## fluorite-type cobalt disilicide(1 1 1) surface [#225], 15.3 Å thick layer
r2SCAN results
E_vac − E_F: 5.24 eV
measured: CoSi2 (Fm-3m): work function 4.4 eV

## tetragonal ZrTi₂HfO₈ [#89]
PBEsol+U results
volume per atom: 10.4 Å³ per atom

## rock-salt zirconium carbide(0 0 1) surface, 9.4 Å thick layer
PBE results
E_vac − E_F: 3.93 eV
measured: ZrC (Fm-3m): work function 3.8 eV

## trigonal Ga₆P₂As₃Sb [#156], P_Ga⁰ (site 5 of 6), 36-atom host supercell, chemical potentials taken from the elemental phases
LDA results
remark: doubtful: it includes the strain energy of another functional's geometry
defect formation enthalpy ΔH_f: 2.23 eV

## tetragonal PbSnS₂(1 1 0) surface [#123], 11.8 Å thick layer
SevenNet-l3i5 (machine-learned potential) results
surface energy σ: 0.05 J m-2

## trigonal MoWSTe₃ [#156], Bi_Mo, 1 out of 4
rVV10 results
cell length a: 3.594 Å
c lattice constant: 13.72 Å
avg. dopant–NN distance (6 neighbors): 2.930 Å
ΔV/V (per-atom volumes): 5.233 %

## hexagonal ordered Hf₀.₅Zr₀.₅ [#187]
r²SCAN+rVV10 results
DOS within ~0.4 eV of E_F: 0.829 states/eV per atom

## fcc magnesium, Mgᵢ⁰, 27-atom host supercell, chemical potentials taken from the elemental phases
r²SCAN+D3(BJ) results
remark: doubtful: it includes the strain energy of another functional's geometry
defect formation enthalpy ΔH_f: 2.50 eV

## cubic In₄P₃N [#215]
r2SCAN results
enthalpy of formation: -0.20 eV atom⁻¹

## CdZn5O6 [Pmm2], neutral O vacancy (site 1 of 4), 24-atom cell, from the pure elements
PBE results
defect formation enthalpy ΔH_f: 3.23 eV

## FeB-type titanium monosilicide(0 1 0) surface, 5.5 Å thick layer
PBEsol results
remark: doubtful: it includes the strain energy of another functional's geometry
surface energy σ: 2.16 J m-2

## diamond cubic silicon
PBEsol results
volume per atom: 20.1 Å³ per atom
measured: volume 20.02 Å³/atom (diffraction)